## rock-salt InSb (Fm-3m), +1.5% biaxial strain in the (001) plane, other dimensions held
DFT-PBEsol results
remark: without LO-TO splitting
highest optical phonon frequency at Γ: 112 1/cm
experiment: unstrained InSb (zincblende, F-43m): highest zone-centre phonon 179.6 cm⁻¹ (300 K, polarized micro-Raman)

## Ca₃MnO₄ (C2/m, #12), -0.5% equibiaxial strain in (010)
DFT-PBEsol results
mean atomic volume: 12.7 Å³/atom

## B₃N₂P (P6̄m2, #187)
HSEsol results
calculated direct band gap: 0.305 eV

## CaZn₂S₂Se (Imm2, #44)
DFT-PBEsol results
mass per unit volume: 3.742 g cm⁻³
mean nearest-neighbour (NN) spacing: 2.399 Å
cell length a: 3.981 Å
b-axis length: 12.77 Å
c: 5.481 Å
⟨d⟩ from the Ca site to its 4 NNs: 2.751 Å

## Pt6TiSi2 (P-6)
PET-OMat-S (machine-learned potential) results
mean atomic volume: 15.2 Å³/atom

## alpha-GeTe
r²SCAN+rVV10 results
mean atomic volume: 27.3 Å³/atom
experiment: GeTe (Fm-3m): volume 26.81 Å³/atom (diffraction)

## RbPbI2Br (P4/mmm), at 1.5 GPa
DFT-PBEsol results
calculated direct band gap: 0.904 eV

## BaGdSi4 (Immm), +2% biaxial strain in the (010) plane
DFT-PBEsol results
DOS near EF (about ±0.2 eV): 0.539 states/eV per atom
spin polarization P close to the Fermi level: -21.04 %
maximum spin magnetic moment on a single atom: 6.736 μB
strain energy Es: 7.012 meV atom⁻¹
average in-plane stress (tensile positive): 2.445 GPa

## Mo₃ReS₈ (Pmm2, #25), +1% equibiaxial strain in (010)
GFN1-xTB (tight binding) results
remark: doubtful: it relaxed to a cell whose proportions differ from the given one's by over 8%
calculated E_gap: 0.00 eV

## antifluorite Mg₂Sn (Fm3̄m, #225)
AM05 results
calculated E_gap: 0.00 eV
experiment: band gap 0.33 eV (0 K, indirect)

## B2 ScRu, -1.5% equibiaxial strain in (001)
DFT-PBE results
mean atomic volume: 16.3 Å³/atom
experiment: unstrained ScRu (Pm-3m): volume 16.43 Å³/atom (diffraction)

## Cd₃BeSe₃Te (P3m1, #156)
DFT-r2SCAN results
mean atomic volume: 27.3 Å³/atom